1. Ag1 Au1 Te1 (#63): PBEsol crystallographic density Dx 9.750 g/cm3, mean nearest-neighbour (NN) spacing 2.693 Å, lattice parameter a 4.403 Å, cell parameter along the b axis 8.592 Å, unit-cell parameter c 7.787 Å, ⟨d⟩ from the Te site to its 4 NNs 2.704 Å
2. Hg5 Se4 Te1 (#119): r2SCAN crystallographic density Dx 7.793 g/cm3, mean nearest-neighbour (NN) spacing 2.703 Å, lattice parameter a 4.450 Å, unit-cell parameter c 31.13 Å, ⟨d⟩ from the Hg site to its 4 NNs 2.716 Å
3. Mo1 S6 Ta1 V2 (#146): PBE (remark: doubtful) crystallographic density Dx 5.458 g/cm3, mean nearest-neighbour (NN) spacing 2.413 Å, lattice parameter a 5.911 Å, unit-cell parameter c 17.23 Å, ⟨d⟩ from the S site to its 4 NNs 2.442 Å
4. rock-salt SrSe (Fm-3m): PBEsol crystallographic density Dx 4.629 g/cm3, mean nearest-neighbour (NN) spacing 3.103 Å, lattice parameter a 6.206 Å, ⟨d⟩ from the Se site to its 6 NNs 3.103 Å; vs measured: density = 4.53 g/cm³ (rock-salt, calculated density), a = 6.23 Å (cF8)
5. B2 PdMg: r2SCAN crystallographic density Dx 6.936 g/cm3, mean nearest-neighbour (NN) spacing 2.729 Å, lattice parameter a 3.151 Å, ⟨d⟩ from the Mg site to its 8 NNs 2.729 Å; vs measured: a = 3.12 Å (diffraction)
6. In1 Ti1 (#187): PBE crystallographic density Dx 6.700 g/cm3, mean nearest-neighbour (NN) spacing 3.013 Å, lattice parameter a 3.099 Å, unit-cell parameter c 4.848 Å, shortest In nearest-neighbor distance 3.013 Å
7. In1 O3 W1 (#221), +0.75% uniaxial strain along [001]: PBEsol crystallographic density Dx 9.225 g/cm3, mean nearest-neighbour (NN) spacing 2.145 Å, minimum first-shell distance around In 2.796 Å, longest In–neighbour distance in the first coordination sphere 2.809 Å, mean ε_trans -0.173 %
8. alpha-Co (#194): PBEsol crystallographic density Dx 9.490 g/cm3, mean nearest-neighbour (NN) spacing 2.434 Å, lattice parameter a 2.452 Å, unit-cell parameter c 3.961 Å, ⟨d⟩ from the Co site to its 12 NNs 2.443 Å; vs measured: density = 8.85 g/cm³ (α, hexagonal, 293 K), a = 2.502, c = 4.061 Å (α, hcp, 298 K)
9. B3 C3 Gd1 (#160): PBEsol crystallographic density Dx 5.495 g/cm3, mean nearest-neighbour (NN) spacing 1.664 Å, lattice parameter a 7.394 Å, unit-cell parameter c 4.322 Å, ⟨d⟩ from the Gd site to its 6 NNs 2.502 Å
10. cubic PbZrO3 (#221): r2SCAN crystallographic density Dx 7.982 g/cm3, mean nearest-neighbour (NN) spacing 2.253 Å, lattice parameter a 4.161 Å, ⟨d⟩ from the Zr site to its 6 NNs 2.081 Å; vs measured: density = 7.9826 g/cm³ (cubic perovskite, 520 K, X-ray density from lattice constant), a = 4.16 Å (cubic perovskite, paraelectric, 523 K)
11. Al1 Ga1 N2 (#6): LDA crystallographic density Dx 4.885 g/cm3, mean nearest-neighbour (NN) spacing 1.887 Å, lattice parameter a 5.046 Å, cell parameter along the b axis 3.115 Å, unit-cell parameter c 10.79 Å, β angle of the conventional unit cell 90.00 deg
12. P1 Pb2 S6 Sc1 (#225): PBEsol crystallographic density Dx 5.535 g/cm3, mean nearest-neighbour (NN) spacing 2.462 Å, lattice parameter a 9.357 Å, ⟨d⟩ from the P site to its 6 NNs 2.220 Å
13. rock-salt AgCl (Fm-3m), +0.5% biaxial strain in the (001) plane: LDA crystallographic density Dx 6.171 g/cm3, mean nearest-neighbour (NN) spacing 2.663 Å, minimum first-shell distance around Cl 2.663 Å, longest Cl–neighbour distance in the first coordination sphere 2.691 Å, lattice strain Δd/d0 of the (001) planes -0.530 %; vs measured: unstrained AgCl (Fm-3m): density = 5.56 g/cm³ (single crystal, 293 K)
14. B2 ScRu, +0.75% biaxial strain in the (001) plane: PBE crystallographic density Dx 7.241 g/cm3, mean nearest-neighbour (NN) spacing 2.792 Å, minimum first-shell distance around Ru 2.792 Å, longest Ru–neighbour distance in the first coordination sphere 2.792 Å, lattice strain Δd/d0 of the (001) planes -0.558 %; vs measured: unstrained ScRu (B2, Pm-3m): density = 7.4 g/cm³
15. Mn1 Mo1 P3 Ta1 (#146): PBE crystallographic density Dx 8.202 g/cm3, mean nearest-neighbour (NN) spacing 2.415 Å, lattice parameter a 5.586 Å, unit-cell parameter c 9.545 Å, ⟨d⟩ from the Mn site to its 6 NNs 2.423 Å
16. As1 In3 P2 (#8), Cm order with 44% unlike pairs: r2SCAN crystallographic density Dx 5.003 g/cm3, mean nearest-neighbour (NN) spacing 2.571 Å, lattice parameter a 15.65 Å, cell parameter along the b axis 4.216 Å, unit-cell parameter c 10.06 Å, β angle of the conventional unit cell 105.7 deg